| Formula | Symmetry | System | Method | Result | expt. |
|---|---|---|---|---|---|
| lead zirconium manganese oxide (Pb2ZrMnO6) | P4mm | - | PBE+U | magnetic moment 0.30 μB per atom | - |
| VAsBr | P3m1 | +1% uniaxial strain along [1-100] | optB88-vdW | magnetic moment 0.27 μB per atom | - |
| CsCl-type ruthenium aluminide | - | - | DFT (PBEsol) | lattice parameter a 2.981 Å; density ρ 8.027 g/cm³; mean distance to the closest neighbouring atom 2.582 Å | a = 2.992 Å (diffraction), density = 7.95 g/cm³ (B2) |
| ordered Zr0.6Ti0.4N | C2/m | - | r2SCAN meta-GGA | mean atomic volume 11.1 Å³/atom | - |
| Mo-Ru compound MoRu | P-6m2 | - | DFT-LDA | density of states within about 0.2 eV of the Fermi energy 0.882 states/eV per atom; average Fermi velocity 5.234 10⁵ m/s | - |
| ordered Sn0.25Ge0.375Si0.375 | Cm | +1.6% uniaxial strain along [001] | MACE-MPA-0 (machine-learned potential) | mean atomic volume 25.0 Å³/atom | - |
| LaMnCo | Imma | -3% biaxial strain in the (001) plane | DFT (PBE) | density of states within about 0.2 eV of the Fermi energy 0.926 states/eV per atom; degree of spin polarisation around EF -14.36 %; highest spin moment of any atom 2.735 μ_B; E(ε) − E(0) 9.065 meV atom⁻¹; average in-plane stress (tensile positive) -2.700 GPa | - |
| indium aluminum sulfide (InAlS3) | R32 | - | MACE-MPA-0+D3(BJ) (machine-learned potential) | C44 27.58 GPa; Poisson's ratio (Voigt–Reuss–Hill average) 0.344; longitudinal wave speed cL in a polycrystal 5.776 km/s; polycrystalline transverse sound velocity 2.820 km/s; θD from elastic constants 351.0 K | - |